DFT results

| crystal | symmetry | case | theory | result | experiment |
|---|---|---|---|---|---|
| Hf1 Pt1 Si1 | P4/nmm, No. 129 | - | r2SCAN meta-GGA | magnetization M 0.0 μB/atom | - |
| Fe2 La1 Rh2 | I4/mmm, No. 139 | - | DFT (PBE) | magnetization M 0.0 μB/atom | - |
| Ag2 Ba1 S2 | P-3m1, No. 164 | - | DFT (PBE) | formation energy -0.9 eV/atom | - |
| SmAu2In | Fm-3m | - | r2SCAN meta-GGA | volume 22 Å3/atom | volume = 21.19 Å³/atom (diffraction) |
| Li1 S2 Sb1 | Pnma, No. 62 | gap: HSE06, wavelength: 589, thickness: 500 | r²SCAN+D4 with independent particles and HSE06's gap, at 589 nm | refractive index at 589 nm 3.05; birefringence Δn at 589 nm 0.325 | - |
| N2IO6Br | P1 | - | rev-vdW-DF2 | formation energy -0.2 eV/atom | - |
| C2 N6 Sr3 | P-1, No. 2 | - | r2SCAN meta-GGA | volume 16 Å3/atom | - |
| Th3N4 | R-3m | - | r²SCAN+rVV10 | formation energy -1.9 eV/atom | formation enthalpy = -1.914 eV/atom (298 K) |